Zr8Ir5RhCo2 in Cm
functional: PBEsol
lattice parameter along the a axis: 10.56 Å
cell length b: 8.752 Å
unit-cell parameter c: 7.940 Å
mass per unit volume: 11.41 g/cm³
average nearest-neighbour interatomic distance: 2.610 Å
interaxial angle β in the conventional cell: 130.7 deg

FeNi2Se4 in C2/m, parallel spins
functional: PBEsol
lattice parameter along the a axis: 11.55 Å
cell length b: 3.567 Å
unit-cell parameter c: 6.069 Å
mass per unit volume: 7.432 g/cm³
average nearest-neighbour interatomic distance: 2.366 Å

Cu3AsS4 in Pmn21
functional: PBEsol
lattice parameter along the a axis: 7.334 Å
cell length b: 6.362 Å
unit-cell parameter c: 6.087 Å
mass per unit volume: 4.604 g/cm³
average nearest-neighbour interatomic distance: 2.248 Å
lab value: a = 7.399, b = 6.428, c = 6.145 Å (diffraction, on the paper's own axes), density = 4.5 g/cm³ (enargite)

ordered W0.25Mo0.75S0.5Se1.5 in P-6m2
functional: r²SCAN+D3(BJ)
lattice parameter along the a axis: 3.267 Å
unit-cell parameter c: 25.69 Å
mass per unit volume: 7.059 g/cm³
average nearest-neighbour interatomic distance: 2.487 Å